Computed values

Compound & Space group & Theory & Remark & Result & measured \\
\hline
LiNa2B3O6 & C2/c & r²SCAN & - & theoretical band-gap energy 5.05 eV & - \\
LaSrLiCl6 & P3 & r2SCAN+rVV10 & - & frequency of the lowest-lying optic mode at the zone centre 84 cm-1; maximum phonon frequency ω_max at Γ (with NAC) 278 cm-1; average frequency of the IR-active modes 126 cm-1 & - \\
In2Na16S7 & P4/mmm & r2SCAN+rVV10 & - & net magnetic moment μ 0.00 μ_B/atom & - \\
β-SnSe & Cmcm & optB86b-vdW & - & atomic volume 26.6 Å3/atom & SnSe (Fm-3m): volume 27.27 Å³/atom (diffraction) \\
Ir2BaP2 & I4/mmm & LDA & - & atomic volume 19.0 Å3/atom & volume 19.58 Å³/atom (diffraction) \\
Sn3Li7 & P2_1/m & r²SCAN & - & width of the spectral range with hyperbolic behavior 0.00 eV; C*_ab 2; lightness in CIE L*a*b* colour space 72; red–green coordinate a* 1; b* component in CIE L*a*b* color space -2; smallest eigenvalue of the plasma frequency tensor 2.63 eV & - \\
Rb2TeBr4 & P4/mmm & r2SCAN+rVV10 & without LO-TO splitting & highest optical phonon frequency at Γ 167 cm-1 & - \\
ZnPtGe & R-3m & linear response in r2SCAN & - & r2SCAN electron-phonon coupling strength 0.49 & - \\
SnHfSr2O6 & P2_1/c & r²SCAN & - & electron band mass 0.42 m_0 & - \\
Sc5RbTe8 & C2/m & HSE06 & - & theoretical band-gap energy 0.98 eV & - \\
Ti2PbSrO6 & I4mm & r²SCAN & - & electron band mass 0.77 m_0 & - \\
rhombohedral NaN3 & - & r²SCAN & - & high-frequency dielectric constant 2.27; minimum optical vibrational frequency 124 cm-1; maximum phonon frequency ω_max at Γ (with NAC) 2273 cm-1; reciprocal effective permittivity for polarons (1/ε∞ − 1/ε0) 0.222 & electronic permittivity 2.2 \\